Simulation summary

[DFT-HSE06] cubic BN [#216], +4.5% shear, axes [110] and [001]: calculated E_g^dir = 9.614 eV [measured: BN (hexagonal layered, P63/mmc): smallest direct gap 6.36 eV (film, 300 K, photocurrent excitation spectroscopy)]
[DFT-PBEsol] Zr4V4SnGe3 [I4mm]: E_form = -0.62 eV atom⁻¹
[DFT-r2SCAN] AgCuSc2Se4 [I-42m]: E_form = -1.15 eV atom⁻¹
[PET-MAD-S 1.6 (machine-learned potential)] In5Ga2P3Bi4 [R3m]: c44 = 19.98 GPa, Hill-averaged Poisson ratio = 0.316, polycrystalline longitudinal elastic wave velocity v_l = 3.326 km/s, polycrystalline shear wave velocity = 1.727 km/s, Debye temperature (elastic) = 183.1 K